Computed values

compound  symmetry  theory  mean atomic volume [Å^3/atom]  experiment
Mg4Sb2N  I4/mmm  PBEsol  19  -
Sc4PtNi2Au  R-3m  PET-OMat-S (machine-learned potential)  17  -
Al2Ge2O7  P21/c  PBEsol  11  Al2Ge2O7 (C2/c): volume = 11.39 Å³/atom (diffraction)
HfTi2Ge2  P4/mbm  r2SCAN  17  -